Computed values

Compound; Space group; Case; Functional; Result; measured
ZrMoCS; P3m1; P3m1 order with 50% unlike pairs; PET-MAD-S 1.6 (machine-learned potential); "shear modulus (VRH average) 82.47 GPa; VRH Young's modulus 213.5 GPa; max. Γ phonon freq. (computed cell) 598.1 1/cm; energy per atom referenced to the P-6m2-ordered phase with 100% unlike pairs -7.989 meV per atom"; -
Co; Fd-3m, no. 227; -; PET-OMat-S (machine-learned potential); "shear modulus (VRH average) 77.56 GPa; VRH Young's modulus 202.4 GPa; second-order elastic constant C11 254.3 GPa; second-order elastic constant C12 132.2 GPa; second-order elastic constant C44 91.00 GPa; polycrystalline Poisson's ratio ν (Hill average) 0.305"; Co (P63/mmc): shear modulus = 77.5 GPa (0 K), Young's modulus = 210 GPa (298 K), Poisson's ratio = 0.31 (polycrystal, 295 K)
CdS; P63mc, no. 186; on the lattice of CdSe; Stillinger-Weber (force field); "shear modulus (VRH average) 36.07 GPa; VRH Young's modulus 85.23 GPa; second-order elastic constant C11 94.58 GPa; second-order elastic constant C12 21.64 GPa; second-order elastic constant C13 17.59 GPa; second-order elastic constant C33 98.62 GPa"; "unstrained CdS (greenockite, P63mc): C33 = 94.8 GPa (single crystal, 298 K, constant electric field); unstrained CdS (hexagonal (6mm), P63mc): C12 = 52.1 GPa (single crystal); unstrained CdS (hexagonal, P63mc): shear modulus = 15 GPa (polycrystal, 293 K), Young's modulus = 42 GPa (polycrystal, 293 K), C11 = 81.6 GPa (single crystal), C13 = 46.2 GPa (single crystal, constant electric field)"
CuAu-I-type GaAs0.5Sb0.5; -; -; GGA-PBEsol; "shear modulus (VRH average) 32.66 GPa; VRH Young's modulus 82.80 GPa; second-order elastic constant C11 105.7 GPa; second-order elastic constant C12 29.49 GPa; second-order elastic constant C13 43.54 GPa; second-order elastic constant C33 90.31 GPa"; -
TiAgCoAl; P4mm; -; MACE-MPA-0 (machine-learned potential); "shear modulus (VRH average) 53.28 GPa; VRH Young's modulus 139.8 GPa; second-order elastic constant C11 173.9 GPa; second-order elastic constant C12 87.55 GPa; second-order elastic constant C13 102.4 GPa; second-order elastic constant C33 181.8 GPa"; -
ordered Al0.5Ga0.5N; P3m1, no. 156; -; SevenNet-l3i5 (machine-learned potential); "shear modulus (VRH average) 103.3 GPa; VRH Young's modulus 260.5 GPa; second-order elastic constant C11 333.0 GPa; second-order elastic constant C12 128.0 GPa; second-order elastic constant C13 90.14 GPa; second-order elastic constant C33 351.1 GPa"; -
ordered Sn0.5Si0.5O2; F-43m, no. 216; -; GGA-PBEsol; "shear modulus (VRH average) 22.20 GPa; VRH Young's modulus 62.39 GPa; second-order elastic constant C11 124.3 GPa; second-order elastic constant C12 101.9 GPa; second-order elastic constant C44 34.99 GPa"; -
AgI; Fm-3m; -; GFN1-xTB (tight binding); "shear modulus (VRH average) 16.78 GPa; VRH Young's modulus 46.00 GPa; second-order elastic constant C11 96.44 GPa; second-order elastic constant C12 40.49 GPa; second-order elastic constant C44 11.76 GPa"; AgI (β, P63mc): shear modulus = 4.4 GPa, Young's modulus = 12 GPa